Calculated properties

BaSb2B2O7 (R32), Hg substituting for B, 1 in 6 | r2SCAN | mean distance from the doped site to its 4 nearest neighbours 2.285 Å | change in volume per atom 4.690 %
La₂CaO₂, (101) thin film, around 12 Å in thickness, indices relative to the ordered structure's axes, outermost La exchanged for Nd | PBEsol | mean distance to the nearest neighbour 2.580 Å | height between the outermost atoms 10.23 Å | distance from a replaced site to the nearest atom of the rest of the film 2.228 Å
AlGa₂Ni₂, (11-20) thin film, around 8 Å in thickness, indices relative to the ordered structure's axes, outermost Al exchanged for Si | PBEsol | computed band gap 0.0 eV
Sn₅PbTe₆ (C2/m) | HSEsol (remark: doubtful) | hole mass (harmonic mean over directions) 0.050 m_e
Ca2PdAuAl2Ge2 (Pm) | PBEsol | density of states within about 0.4 eV of the Fermi level 0.315 states/eV per atom
Zr₄Hf₃N₇ (R3) | LDA | density of states within about 0.4 eV of the Fermi level 0.332 states/eV per atom
AlGd, (110) thin film, ~8 Å thick, outermost Al replaced by Mg | PBEsol | net moment 3.8 μB/atom
L12 InPt₃ (Pm-3m), Bi incorporated on the Pt sublattice, 16.7% Bi doping | AM05 | density of states within about 0.4 eV of the Fermi level 0.465 states/eV per atom
orthorhombic CaGe₂O₅, Fe incorporated on the Ge sublattice (6-fold site), substitution level 1/8 | PBEsol (remark: doubtful) | substitution energy 1.4 eV
RbScO2 (I-42d), (110) surface, 4.2 Å film | HSE06 | electron affinity 1.4 eV
Sn2As2Te5 (P-3m1), P substituting for As, 25% P | TASK | computed gap between filled and empty levels 0.171 eV
UBiTe (P4/nmm) | HSE06 | net moment 1.0 μB/atom; vs lab value: saturation moment per atom = 0.7333 μB (single crystal, along c, 2 K, VSM magnetisation against field)
Pd5Te2 (C2/m) | r2SCAN | volume 18 Å³/atom
Hf2ZrTiSe8 (C2/m) | PET-OMAD-S+D3(BJ) (machine-learned potential) (remark: without LO-TO splitting) | top optical phonon 269 cm-1
Sn₄Mg₂Sr (P-1), neutral vacant Sr site, 28-atom supercell | r2SCAN | density of states within about 0.4 eV of the Fermi level 0.336 states/eV per atom
RhClI₂, Te incorporated on the I sublattice in a sheet, substitution level 1/16 | HSE06 | substitution energy 0.7 eV
Co₇Rh₃(110) surface (Amm2), 3.9 Å thick film | r2SCAN | net moment 1.7 μB/atom
AlAuNiHf (P-3m1), neutral vacant Al site (next to 6 Ni), 32-atom supercell, elemental reference states | PBEsol | defect formation energy 3.6 eV
GaInPAs (P222₁) | HSE06 | lattice constant a 5.758 Å | lattice constant b 5.805 Å | lattice constant c 5.754 Å | density 5.015 g/cm³ | mean distance to the nearest neighbour 2.454 Å | mean distance from Ga to its 4 nearest neighbours 2.435 Å
SnMgNa₂Se₄(100) surface (I-4), 10.3 Å thick film | HISS | computed smallest direct gap 3.082 eV
CuRh₃(11-20) surface (R-3m), 8.0 Å thick film | BEEF-vdW | density of states within about 0.2 eV of the Fermi level 1.445 states/eV per atom
CdPt₂Ca₂(010) surface (Immm), 8.7 Å thick film | HSE06 (remark: doubtful) | work function 3.3 eV
AlIn₂As₂Sb(100) surface (I-4m2), 10.8 Å thick film | PBEsol | ionization energy 4.7 eV
Sn₂Ni(010) surface (Pnma), 8.0 Å thick film | r2SCAN | surface energy 0.8 J/m2